1. GaMn2V (Fm-3m, #225): r2SCAN meta-GGA (remark: doubtful) magnetic moment per atom 1.09 μB/atom; vs experimental value: saturation moment per atom 0.47 μB (polycrystal, 5 K, magnetometry)
2. AlAg3Au12 (P4/mmm, #123), In_Au (site 2 of 5), 1 out of 24: SevenNet-l3i5 (machine-learned potential) substitution energy E_sub 0.16 eV
3. CoLaGe2 (Cmcm, #63): r2SCAN+rVV10 density of states N(E) averaged over approximately E_F ± 0.2 eV 0.541 states/eV per atom
4. Al3V2, (100) thin film, around 9 Å thick, {310} surface in the parent cubic setting, substitutional Sn on the outermost Al sites: DFT (PBEsol) density of states N(E) averaged over approximately E_F ± 0.2 eV 0.854 states/eV per atom, spin polarization near the Fermi level 8.01 %, max. atomic spin moment m_s 0.623 Bohr magnetons
5. Sr2PtNi3Sb4 (P-4m2), neutral Ni vacancy (4-fold site), 30-atom cell: WC density of states N(E) averaged over approximately E_F ± 0.4 eV 0.550 states/eV per atom
6. MnCr3Hf2 (R-3m, #166), Ta_Hf, 1 out of 8: r2SCAN-L (remark: doubtful: it includes the strain energy of another functional's geometry) substitution energy E_sub 0.03 eV
7. NbAgCs2S4 (010) surface (Fddd, #70), 17.6 Å thick: DFT-LDA E_vac − E_CBM 3.12 eV
8. Al4Cu4Mo3 (Cm, #8), v_Cu^0 (site 1 of 4), 33-atom host supercell: DFT (PBEsol) density of states N(E) averaged over approximately E_F ± 0.4 eV 0.568 states/eV per atom
9. Cd2RbCsP2 (11-20) surface (P-3m1, #164), 6.6 Å thick: HSE06 hybrid DFT IP 3.98 eV
10. HfZr3Au2 (P4mm), (110) surface, 6.9 Å film: DFT (PBEsol) γ_surf 1.92 J/m2
11. LuInO3 (Pnma): r2SCAN+D4 enthalpy of formation -2.84 eV atom⁻¹
12. CuNi4CoMo2 (P4/mmm, #123): DFT (PBEsol) lattice constant a 3.602 Å, c lattice constant 7.201 Å, mass per unit volume 9.762 g/cc, average nearest-neighbor distance 2.541 Å, average nearest-neighbor distance around Mo (CN = 12) 2.546 Å
13. Mg2MnSe3 (Cm): DFT (PBEsol) (remark: not the ground state; doubtful: it relaxed to a cell whose proportions differ from the given one's by over 8%) max. atomic spin moment m_s 4.146 Bohr magnetons
14. La2CdZnSbPO2 (I212121): MACE-MPA-0 (machine-learned potential) bulk modulus B 72 GPa
15. Zr6AuAg (I4/mmm), (100) surface, 9.0 Å film: PET-OMat-S (machine-learned potential) γ_surf 1.47 J/m2
16. HfSnSSe3 (Pm), sheet, 1 layer: HSE06+D3(BJ) E_vac − E_CBM 6.00 eV
17. Ru6Nb2TaTi3 (10-10) surface (P-3m1, #164), 11.4 Å thick: SevenNet-l3i5 (machine-learned potential) γ_surf 1.54 J/m2
18. SnS2 (R-3m, #166), B_Sn (site 1 of 2), 1 out of 12: r2SCAN+rVV10 theoretical largest gap near E_F 0.642 eV, theoretical ε(lowest unoccupied) − ε(highest occupied) 0.642 eV; vs experimental value: undoped SnS2 (hexagonal, P-3m1): band gap 2.3 eV
19. Ge2O3 (R-3, #148): HSE06+BSE binding energy of the lowest zero-momentum exciton 0.593 eV, E_opt (first bright exciton) 3.925 eV, strong-absorption onset (α = 10 μm⁻¹) 3.738 eV, reflectance (589 nm) 14.43 %, refractive index at 589 nm 2.225
20. orthorhombic CuGeO3, 2D slab, 1-layer slab: HSE06+D3(BJ) (remark: not the ground state) IP 8.04 eV
21. D03-ordered AlFe3, Hf_Al, 1 out of 8: r2SCAN meta-GGA density of states N(E) averaged over approximately E_F ± 0.4 eV 0.712 states/eV per atom, spin polarization near the Fermi level -49.50 %, total spin moment m_s of the cell 59.26 Bohr magnetons, max. atomic spin moment m_s 2.733 Bohr magnetons
22. Pd3MgP (010) surface (P21/m, #11), 3.9 Å thick: HSE12s theoretical E_g 0.00 eV
23. Pd6Pt2Nb (001) surface (C2/m, #12), 5.9 Å thick: HISS work function φ 5.18 eV
24. Ga4Pt4La3 (C2/m, #12): optB88-vdW density of states N(E) averaged over approximately E_F ± 0.4 eV 0.505 states/eV per atom